Simulation summary

| Crystal | Space group | System | Method | Calculated E_g^dir [eV] | observed |
|---|---|---|---|---|---|
| N | C2/c | at 2 GPa | HSE06+D3(BJ) | 9.355 | N2 (Pa-3): optical gap 8.5 eV (film, 6 K, VUV absorption) |
| Ba2Ga2TaNbO10 | P-1 | +2.4% biaxial strain in the (001) plane | r²SCAN | 3.667 | - |